Simulation summary

formula	space group	system	experiment	method	remark	result
monoclinic Rb3Sc3Te4Se2	C2/m, #12	-	-	LDA	doubtful	conduction-band effective mass 0.67 m_e
monoclinic calcium niobium oxide (Ca2Nb2O7)	C2/m, #12	-	Ca2Nb2O7 (P21): formation enthalpy = -3346 kJ/mol (298.15 K)	SCAN+rVV10	doubtful: it includes the strain energy of another functional's geometry	formation energy per atom -3.26 eV per atom
tetragonal intermetallic MgTiIrPt	I-4m2, #119	-	-	PBEsol	-	frequency of the lowest Γ-point optical mode (negative values denote imaginary frequencies) 122.1 cm^-1; basal-plane resistivity due to electron-phonon scattering at 300 K 73.03 uOhm cm; phonon-limited electrical resistivity ρ_c at 300 K 3.795 uOhm cm; e-ph coupling constant 0.169; electronic MFP λ_e (T = 300 K) 15.45 nm
rhombohedral chromium fluoride (CrF6)	R-3, #148	P = 4 GPa	-	DD-RSH-CAM	-	calculated energy band gap 4.97 eV
tetragonal Na2CdSiSe4	I-4, #82	-	-	r2SCAN+D3(BJ)	-	atomic volume 27.0 A^3/atom
CdMgSSe	R3m	-1.5% biaxial strain in the (0001) plane	-	LDA	-	calculated minimum direct band gap 1.072 eV
LaLuNb2O8	Cm	-2% biaxial strain in the (001) plane	-	PBEsol	-	static dielectric constant ε_0 36.5
orthorhombic titanium iron boride (TiFeB2)	Amm2, #38	-	-	SCAN	doubtful: it includes the strain energy of another functional's geometry	formation energy per atom -0.63 eV per atom